DFT results

| Crystal | Symmetry | Case | lab value | Functional | Result |
|---|---|---|---|---|---|
| zirconium platinum silicide (ZrPtSi2) | Pmn21, no. 31 | +3% biaxial strain in the (001) plane | - | MACE-MPA-0 (machine-learned potential) | atomic volume 16.2 Å³/atom |
| beta-tin Si | I41/amd, no. 141 | - | - | GGA-PBEsol | electronic density of states near the Fermi level (within about 0.2 eV) 0.352 states/eV per atom; mean Fermi velocity ⟨v_F⟩ 12.64 10⁵ m/s |
| MgCdSTe | P3m1, no. 156 | +1% biaxial strain in the (0001) plane | - | PW91 | E_strain 1.223 meV atom⁻¹; mean in-plane stress σ_∥ (positive = tensile) 0.685 GPa |
| scandium aluminum carbide (ScAl3C3) | P63/mmc, no. 194 | -0.5% uniaxial strain along [0001] | unstrained ScAl3C3 (P63/mmc): volume 11.68 Å³/atom (diffraction) | GGA-PBEsol | atomic volume 11.5 Å³/atom |